Calculated properties

formula; symmetry; system; measured; functional; remark; result
Nb2MoSe; P4mm; -; -; r²SCAN with the coupling to phonons; -; Sommerfeld coefficient γ (r2SCAN, SOC-corrected where applicable) 13.53 mJ/(mol K²)
ScZr3MoTc7; Cm; -; -; r2SCAN; -; ΔEf -0.32 eV atom⁻¹
Hf3Te2; I4/mmm; -; -; r²SCAN+rVV10; -; "shear modulus μ 38 GPa; Young's modulus (Y) 94 GPa"
ZnGeTe2; I-42d; (102) surface; -; r2SCAN; -; valence band maximum below the vacuum level 4.77 eV
Er5Hg2Te2; Cmce; -; -; r2SCAN; -; "photon-energy span of the hyperbolic band 0.00 eV; CIELAB chroma 9; CIE 1976 lightness (L*) 70; a* (+ red, − green) -2; CIE b* 9; smallest principal plasma frequency ħω_p 1.26 eV"
ScFePt2; P4/mmm; -; -; r2SCAN; -; net magnetic moment μ 0.00 μB/atom
Mg2Ti6Zn; Fmmm; -; -; r²SCAN+rVV10; -; ΔEf -0.02 eV atom⁻¹
NiCuGa4; P4/mmm; -; -; r2SCAN; -; net magnetic moment μ 0.00 μB/atom
Ni3BeSi4 (10-11); R-3m; nonmagnetic calculation; -; r2SCAN; -; surface energy per unit area 1.60 J m-2
CuSiTe3; P-31m; -; -; rev-vdW-DF2; -; net magnetic moment μ 0.00 μB/atom
Li6BiTe2; P-3m1; -; -; r²SCAN+D4, with independent particles; -; "Im(ñ) of the film at 248 nm 1.76; film refractive index at 248 nm 3.01"
Ni4BeSi; P4/mmm; (100) surface, no spin; -; r2SCAN; -; surface energy per unit area 2.60 J m-2
LiTi3C2O2; R-3m; -; -; r2SCAN; -; net magnetic moment μ 0.00 μB/atom
Ba3IrO6; C2/m; (11-1) surface; -; r2SCAN; -; surface energy per unit area 0.78 J m-2
Pt2Te; Cmcm; -; -; r²SCAN+D4; -; "intraband plasma frequency maximised over crystal directions 4.16 eV; resistivity scaling figure of merit ρ0 × λ 17.5 10⁻¹⁶ Ω m²; best-axis ρλ product 12.8 10⁻¹⁶ Ω m²; resistivity times electron mean free path along the axis where the product is largest 27.7 10⁻¹⁶ Ω m²; mean in-plane plasma energy ħω_p 3.91 eV"
LiScAu; Cmcm; -; -; BEEF-vdW; -; calculated energy band gap 0.00 eV
α-LiAlO2; R-3m; temperature: 300; LiAlO2 (P41212): thermal conductivity = 13.5 W/(m K) (300 K, experimental value quoted from Ortiz et al.); r2SCAN; -; c-axis lattice thermal conductivity at 300 K from the Boltzmann transport equation with r2SCAN 10.86 W m⁻¹ K⁻¹
Lu3Se4; R-3m; -; -; r²SCAN+rVV10; -; ΔEf -1.94 eV atom⁻¹
Cu3HfTe3I; R3m; -; -; r²SCAN+rVV10; -; net magnetic moment μ 0.00 μB/atom
Sr2ZrO4; Pbca; -; -; r2SCAN; -; ΔEf -3.40 eV atom⁻¹
ScSbTe3; Pnma; -; -; perturbation theory (r²SCAN); -; ion-clamped dielectric constant passed to AMSET 12.8
Cu2MnSnO4 (100); P2/m; -; -; r²SCAN+U; may be polar; surface energy per unit area 0.94 J m-2
HfNbC2; R-3m; -; -; r2SCAN; -; "root mean square Fermi velocity 7.11 10⁵ m/s; unscreened plasma frequency along a 5.75 eV; ħω_p,b 5.75 eV; ħω_p,c 6.03 eV"
Sc2O2S; P-3m1; -; -; r²SCAN with the gap of HSE06, with independent particles; -; "Im(ñ) of the film at 193 nm 1.43; film refractive index at 193 nm 2.98"
CaP3NOF18; P1; element: O; -; the Bethe-Salpeter equation for an X-ray absorption spectrum (on r²SCAN's bands); -; σ_abs at the first O K-edge XAS peak (BSE) 9.17 Mb
BaCa2Bi3; Cmmm; -; -; rev-vdW-DF2; -; "ρ_calc 4.81 g/cm3; ΔE vs. competing phases 461 meV/atom; DOS(EF) 0.52 per eV per atom"
Mn3Ni5Sn4; P-3m1; -; -; r2SCAN; -; "shear modulus μ 40 GPa; Young's modulus (Y) 109 GPa"
BaPbW2O8; I-4; -; -; r²SCAN+rVV10; -; ΔEf -2.50 eV atom⁻¹
MgCuSn; P-6m2; -; MgCuSn (F-43m): volume = 20.09 Å³/atom (diffraction); r²SCAN+rVV10; -; average volume per atom 18.8 Å3/atom
Be4PoTe3; P-43m; -; -; r²SCAN+rVV10; -; calculated energy band gap 1.85 eV
Li2HfV6N9; P6_322; -; -; r2SCAN; -; "shear modulus μ 167 GPa; Young's modulus (Y) 411 GPa"
Zr10Co5Ir4CuSn2Bi8; P-4; temperature: 900, bands: hse06, carriers: electrons, doping: 19; -; strained cells' stresses (r²SCAN); -; longitudinal modulus CL as entered in AMSET 219 GPa